Computed values

Q: What does G0W0@r²SCAN give for CdSb-type ZnSb (geometry: r2SCAN)?
A: The calculated smallest valence-to-conduction band separation at the same k-point is 0.88 eV.

Q: What does r²SCAN+D4 give for tetragonal EuVO₄ (space group No. 141)?
A: The calculated smallest valence-to-conduction band separation at the same k-point is 0.54 eV.

Q: What does G0W0@HSE06 give for CaMg2Bi2 (space group P-3m1) (on the r2SCAN+rVV10 structure)?
A: The calculated smallest valence-to-conduction band separation at the same k-point is 1.47 eV.

Task: estimate the AM05 result for Sr₂Bi₂O₅ (space group No. 62).
Answer: calculated smallest valence-to-conduction band separation at the same k-point 2.35 eV

Q: What does DD-RSH-CAM with spin-orbit coupling give for Pb₃BiV₃O₁₂ (space group No. 9) (geometry: r2SCAN)?
A: The calculated smallest valence-to-conduction band separation at the same k-point is 4.58 eV.

Task: estimate the B3LYP result for BeAl2O4 (space group Pnma) (on the r2SCAN structure).
Answer: calculated smallest valence-to-conduction band separation at the same k-point 8.83 eV
When it is measured, the band gap is 9.0 eV (approximate value).

Task: estimate the PBE0 result for chalcopyrite CuGaTe2 (space group I-42d).
Answer: calculated smallest valence-to-conduction band separation at the same k-point 1.95 eV
When it is measured, the band gap is 1.23 eV (chalcopyrite).

Q: What does r²SCANh give for cubic Mg₂Ge?
A: The calculated smallest valence-to-conduction band separation at the same k-point is 2.08 eV.
In the lab, it shows a smallest direct gap of 1.6 eV (fluorite, Γ15 to Γ1 transition, from optical spectra).

Q: What does r²SCANh give for antifluorite Na₂Se?
A: The calculated smallest valence-to-conduction band separation at the same k-point is 3.18 eV.

Q: What does HSE06 with spin-orbit coupling give for B1 CaO (geometry: r2SCAN)?
A: The calculated smallest valence-to-conduction band separation at the same k-point is 5.71 eV.
When it is measured, the smallest direct gap is 6.88 eV (NaCl structure, 2 K, at X).

Q: What does G0W0@r²SCAN, plus r²SCAN's shift by spin-orbit coupling give for NaLuS₂ (space group No. 166) (geometry: r2SCAN)?
A: The calculated smallest valence-to-conduction band separation at the same k-point is 5.02 eV.

Q: What does r²SCAN0 give for delta-Er₂S₃ (space group No. 11) (geometry: r2SCAN) (remark: 4f levels left out)?
A: The calculated smallest valence-to-conduction band separation at the same k-point is 3.23 eV.
In the lab, it shows a band gap of 2.58 eV (monoclinic, single crystal).

Task: estimate the PBE0 result for wurtzite ZnO.
Answer: calculated smallest valence-to-conduction band separation at the same k-point 3.19 eV
As measured, it has a band gap of 3.37 eV (powder, 10 K, photoluminescence).

Task: estimate the SCAN result for γ-InSe (space group R3m).
Answer: calculated smallest valence-to-conduction band separation at the same k-point 0.76 eV
As measured, it has a smallest direct gap of 1.35 eV (rhombohedral).

Task: estimate the r²SCANh result for Li₂In₂GeSe₆ (space group No. 9).
Answer: calculated smallest valence-to-conduction band separation at the same k-point 2.25 eV
Measurements on it find a band gap of 2.3 eV (powder).

Task: estimate the PBE0 result for MgB₄ (space group No. 62).
Answer: calculated smallest valence-to-conduction band separation at the same k-point 1.75 eV